First-principles data

When Ni3PtCo2Fe6 (space group No. 6) is calculated with DFT-PBE, the cell length a is 5.764 angstrom, the b-axis lattice constant is 3.573 angstrom, the cell length c is 7.225 angstrom, the ρ_calc is 9.674 g/cm3, the average nearest-neighbour interatomic distance is 2.498 angstrom and the conventional unit cell angle β is 108.1 °.
When MoMn5O8 (space group No. 5) is calculated with PBE+U, the cell length a is 20.27 angstrom, the b-axis lattice constant is 6.348 angstrom, the cell length c is 5.537 angstrom and the conventional unit cell angle β is 98.60 °.
When Zn2HfSnO6 (space group R3) (-0.5% uniaxial strain along [11-20]) is calculated with DFT-PBEsol, the cell length a is 5.273 angstrom, the cell length c is 14.20 angstrom, the ρ_calc is 7.657 g/cm3, the average nearest-neighbour interatomic distance is 1.998 angstrom, the shortest Zn–neighbor distance in the first coordination shell is 1.977 angstrom and the longest Zn bond length in the first coordination shell is 1.998 angstrom.
When InCu3O2 (space group P2) (+1.2% uniaxial strain along [100]) is calculated with DFT-PBE, the cell length a is 4.706 angstrom, the b-axis lattice constant is 4.373 angstrom, the cell length c is 9.625 angstrom, the ρ_calc is 5.779 g/cm3, the average nearest-neighbour interatomic distance is 1.942 angstrom and the shortest In–neighbor distance in the first coordination shell is 2.412 angstrom.
We ran DFT-r2SCAN on NbPb2ScO6 (space group No. 25) (+0.5% uniaxial strain along [010]) and found that its cell length a is 4.016 angstrom, its b-axis lattice constant is 8.128 angstrom, its cell length c is 4.271 angstrom, its ρ_calc is 7.721 g/cm3, its average nearest-neighbour interatomic distance is 2.042 angstrom and its shortest O–neighbor distance in the first coordination shell is 1.815 angstrom.
When CoMnAsCl (space group No. 156) (at 4 GPa) is calculated with DFT-PBEsol, the cell length a is 3.303 angstrom, the ρ_calc is 6.622 g/cm3, the average nearest-neighbour interatomic distance is 2.361 angstrom and the mean bond length between the Cl site and its 6 nearest neighbours is 2.511 angstrom.
When Ti3Nb2N5 (space group R-3m) (at 12 GPa) is calculated with DFT (LDA), the cell length a is 2.957 angstrom, the cell length c is 36.79 angstrom, the ρ_calc is 7.143 g/cm3, the average nearest-neighbour interatomic distance is 2.084 angstrom, the shortest N–neighbor distance in the first coordination shell is 2.061 angstrom and the longest N bond length in the first coordination shell is 2.156 angstrom.
We ran PBE+U on MnRb3F6 (space group No. 2) and found that its cell length a is 6.262 angstrom, its b-axis lattice constant is 6.397 angstrom and its cell length c is 6.526 angstrom.
We ran DFT-PBE on Y2LuO4Cl (space group No. 123) (at 3 GPa) and found that its cell length a is 3.833 angstrom, its cell length c is 8.670 angstrom, its ρ_calc is 5.896 g/cm3 and its average nearest-neighbour interatomic distance is 2.319 angstrom.
We ran DFT-r2SCAN on Ga3AsP2O12 (space group No. 5) (+1.6% biaxial strain in the (001) plane) and found that its cell length a is 8.774 angstrom, its b-axis lattice constant is 4.971 angstrom, its cell length c is 11.12 angstrom, its ρ_calc is 3.682 g/cm3, its average nearest-neighbour interatomic distance is 1.625 angstrom and its shortest O–neighbor distance in the first coordination shell is 1.528 angstrom.
When Ti2CN (space group No. 164) (+1.5% uniaxial strain along [0001]) is calculated with DFT-PBE, the cell length a is 2.982 angstrom, the cell length c is 5.217 angstrom, the ρ_calc is 5.030 g/cm3, the average nearest-neighbour interatomic distance is 2.154 angstrom, the shortest N–neighbor distance in the first coordination shell is 2.172 angstrom and the longest N bond length in the first coordination shell is 2.172 angstrom.
When Ga8P3As2Sb3 (space group No. 6) (+1.2% biaxial strain in the (100) plane) is calculated with DFT-PBE, the cell length a is 7.110 angstrom, the b-axis lattice constant is 8.352 angstrom, the cell length c is 7.234 angstrom, the ρ_calc is 4.788 g/cm3, the average nearest-neighbour interatomic distance is 2.484 angstrom and the shortest Sb–neighbor distance in the first coordination shell is 2.607 angstrom.
We ran DFT-PBEsol on β-NaBH4 (space group No. 137) (started as P42/nmc) and found that its cell length a is 4.260 angstrom, its cell length c is 5.797 angstrom, its ρ_calc is 1.194 g/cm3, its average nearest-neighbour interatomic distance is 1.427 angstrom and its shortest interatomic distance involving Na is 2.415 angstrom. When it is measured, a = 4.332, c = 5.869 Å (10 K, neutron powder diffraction). When NaBH4 (Fm-3m) is measured, the density is 1.07 g/cm³.
When In2TeS (space group No. 40) (at 6 GPa) is calculated with DFT (LDA), the cell length a is 6.562 angstrom, the b-axis lattice constant is 10.65 angstrom, the cell length c is 10.61 angstrom, the ρ_calc is 6.976 g/cm3, the average nearest-neighbour interatomic distance is 2.704 angstrom and the shortest In–neighbor distance in the first coordination shell is 2.472 angstrom.
We ran PBE+D3(BJ) on TiWSSe3 (space group No. 156) (+3% biaxial strain in the (0001) plane) and found that its cell length a is 3.413 angstrom, its cell length c is 12.30 angstrom, its ρ_calc is 6.699 g/cm3, its average nearest-neighbour interatomic distance is 2.524 angstrom, its shortest W–neighbor distance in the first coordination shell is 2.456 angstrom and its longest W bond length in the first coordination shell is 2.575 angstrom.
When Ge2BiSb3Te8 (space group No. 8) (-3% uniaxial strain along [010]) is calculated with DFT-PBEsol, the cell length a is 26.57 angstrom, the b-axis lattice constant is 4.122 angstrom, the cell length c is 7.468 angstrom, the ρ_calc is 7.111 g/cm3, the average nearest-neighbour interatomic distance is 2.956 angstrom and the shortest Sb–neighbor distance in the first coordination shell is 2.971 angstrom.